FeAl (Pm-3m); SevenNet-l3i5 (machine-learned potential); formation energy from the elements: -0.37 eV per atom [lab value: formation enthalpy = -50 kJ/mol (thermochemical measurement)]
SnPbGeSi3N8 (Pm); GGA-PBE (remark: doubtful); directionally averaged hole effective mass (harmonic mean): 1.723 m0
MgZn3F8 (Immm); GGA-PBEsol; Hill-averaged shear modulus GH: 38.79 GPa; E_VRH: 104.1 GPa; maximum phonon frequency at Γ (simulation cell): 509.5 1/cm; E_mix (ref. MgF2 and ZnF2, both P42/mnm): 1.447 meV per atom; Voigt-Reuss-Hill Poisson ratio ν_VRH: 0.341; longitudinal sound speed in the polycrystalline material: 5.988 km s⁻¹
Ge5Si (P2_1, no. 4), neutral germanium monovacancy (site 2 of 4), supercell size: 24 atoms; GGA-PBEsol; average outward displacement of the defect's nearest neighbors: -0.329 Å; greatest distance moved by any host atom: 0.408 Å
ordered Sn0.5Si0.5O2 (I-4, no. 82), (100) face, 8.0 Å slab; GGA-PBE; valence band maximum below the vacuum level: 8.37 eV
zinc-blende SiGe (F-43m), Ga substituting for Si, 1 in 16; SevenNet-0 (machine-learned potential); substitution energy: -0.05 eV
WSSe (P3m1, no. 156); PET-OMat-S+D3(BJ) (machine-learned potential); formation energy from the elements: -0.75 eV per atom
InSe (R3m, no. 160), 2D sheet, N = 3 layers; optB88-vdW; electron affinity (EA): 4.98 eV [lab value: InSe (layered, R3m): electron affinity = 4.45 eV (few layers)]
ordered BiSbS1.5Te1.5 (C2/m, no. 12); MACE-MPA-0+D3(BJ) (machine-learned potential) (remark: without LO-TO splitting); top zone-centre optical mode: 241 1/cm
BiSbSeTe2, sheet; LDA; electron affinity (EA): 4.57 eV
CrSi2-type TaGe2; GGA-PBEsol; density of electronic states g(E) within roughly 0.2 eV on either side of the Fermi level: 0.365 states/eV per atom
tetragonal scheelite BiVO4, germanium on the bismuth site, 1/4 substitution; GGA-PBEsol; net spin magnetization integrated over the cell: 1 μB; maximum local spin moment: 0.132 μB
Si2SbAs3O14 (P3, no. 143); GGA-PBE (remark: doubtful: the cell and its end members may not have kept one structure); E_mix (ref. SiSb2O7 and SiAs2O7, both P63/m): 8.325 meV per atom
tetragonal AgO, neutral oxygen monovacancy, supercell size: 32 atoms; GGA-PBEsol; average outward displacement of the defect's nearest neighbors: -0.224 Å; greatest distance moved by any host atom: 0.332 Å
CuIn2O4 (Fd-3m, no. 227), neutral interstitial indium, supercell size: 28 atoms; r²SCAN; net spin magnetization integrated over the cell: 1.002 μB; maximum local spin moment: 0.422 μB
ordered AlTe0.5Se0.25S0.25 (P3m1, no. 156), tin on the aluminum site (site 2 of 4), 1/16 substitution; PBEsol+D3 (remark: doubtful: it includes the strain energy of another functional's geometry); substitution energy: 1.22 eV